## K3H3BrCl2I3 in P1
TASK results
calculated band gap: 6.0 eV

## TeAsCl in P3m1
DD-r2SCANH results
calculated band gap: 1.8 eV

## CaCd2ZnSe4 in R3m
DFT (LDA) results
calculated band gap: 0.7 eV

## Ag2CdSiSe4 in I-42m, -1% uniaxial strain along [001]
rMS-RPBEl results
calculated band gap: 0.6 eV

## rhombohedral KGdTe2 in R-3m, +1.6% uniaxial strain along [0001]
r2SCAN0 results
calculated band gap: 2.5 eV

## orthorhombic La2NiZn in Amm2, +3% biaxial strain in the (001) plane
r2SCAN+SOC results
calculated band gap: 0.0 eV

## half-Heusler MgPdSb in F-43m
hybrid DFT (HSE06) results
calculated band gap: 0.0 eV

## antiperovskite Sc3InN in Pm-3m, -1.2% uniaxial strain along [110]
hybrid DFT (HSE06) results
calculated band gap: 0.0 eV

## orthorhombic Nb5Cu in Cmmm, on the lattice of V5Cu
DFT (r2SCAN) results
calculated band gap: 0.0 eV

## rhombohedral La2Rh in R-3m, -1.6% biaxial strain in the (0001) plane
DFT (PBEsol) results
calculated band gap: 0.0 eV

## Cu2Ga2STe3 in C2, -1% biaxial strain in the (001) plane
DSH+SOC results
calculated band gap: 1.6 eV

## monoclinic ZrTe2S in P21/m, on the lattice of TiTe2S
DFT (LDA) results
calculated band gap: 0.0 eV

## B2 calcium telluride, at 1.5 GPa
hybrid DFT (HSE06) results
remark: doubtful: the gap is so narrow that the bands may be crossed or inverted
calculated band gap: 0.1 eV
experiment: CaTe (Fm-3m) at ambient pressure: optical gap 4.1 eV

## rhombohedral Hf2TiN2 in R-3m, +3.38% shear strain between [0001] and [1-100]
DFT (LDA) results
calculated band gap: 0.0 eV

## HfAuIn in F-43m
DFT (LDA) results
calculated band gap: 0.4 eV

## stannite CZGSe
LAK results
calculated band gap: 0.4 eV
experiment: Cu2ZnGeSe4 (phase not stated): band gap 1.6 eV (direct)

## monoclinic YScO4 in Cm, at 3 GPa
hybrid DFT (HSE06) results
calculated band gap: 5.4 eV

## monoclinic Cu2SiS3, +1.8% shear strain between [010] and [100]
hybrid DFT (HSE06) results
calculated band gap: 2.5 eV
experiment: unstrained Cu2SiS3 (Cc): band gap 2.56 eV (powder)

## rhombohedral PtTe in R-3m, +1.6% biaxial strain in the (0001) plane
HSE06+D3(BJ) results
calculated band gap: 0.0 eV
experiment: unstrained PtTe (R-3m): band gap 0 eV (a metal, no gap)

## coesite (silicon dioxide) in C2/c
PBEsol+D3(BJ) results
calculated band gap: 5.7 eV
experiment: SiO2 (amorphous, fused silica): band gap 9.0 eV (298 K)

## orthorhombic NaBiHf2O6 in Imm2, +1% uniaxial strain along [001]
vdW-DF3-opt1 results
calculated band gap: 3.0 eV

## Ag3VTe4 in P-43m, -1% biaxial strain in the (110) plane
hybrid DFT (HSE06) results
calculated band gap: 1.3 eV

## hexagonal molybdenum ditelluride in P-6m2
WC results
calculated band gap: 1.0 eV
experiment: MoTe2 (2H, P63/mmc): band gap 0.88 eV (300 K, infrared measurement at ambient conditions)

## monoclinic CsRbH2Te2 in Pm, on the lattice of CsRbH2Se2
DFT (PBEsol) results
calculated band gap: 2.0 eV

## trigonal MnBiSbO6 in P312
rMS-RPBEl results
calculated band gap: 0.0 eV

## CuIrS2 in P21/m
hybrid DFT (HSE06) results
remark: doubtful
calculated band gap: 2.0 eV

## monoclinic Ti2CdCl4 in C2/m, at 2 GPa
HSE12s results
calculated band gap: 0.0 eV

## tetragonal CsKS in P42/mmc
DFT (LDA) results
calculated band gap: 1.4 eV

## rhombohedral Al7N4Sb3 in R3m
AM05 results
calculated band gap: 0.0 eV

## rhombohedral NaZnSeH in R-3m, +0.75% biaxial strain in the (11-20) plane
M06-SX results
calculated band gap: 3.7 eV

## wurtzite InAs in P63mc, +2% uniaxial strain along [11-20], other dimensions held
DFT (LDA) results
calculated band gap: 0.0 eV
experiment: InAs (wurtzite, P63mc): band gap 0.48 eV (nanostructure, 10 K, polarized photocurrent spectroscopy)

## AuCuAl2Te4 in I-42m
hybrid DFT (HSE06) results
calculated band gap: 1.3 eV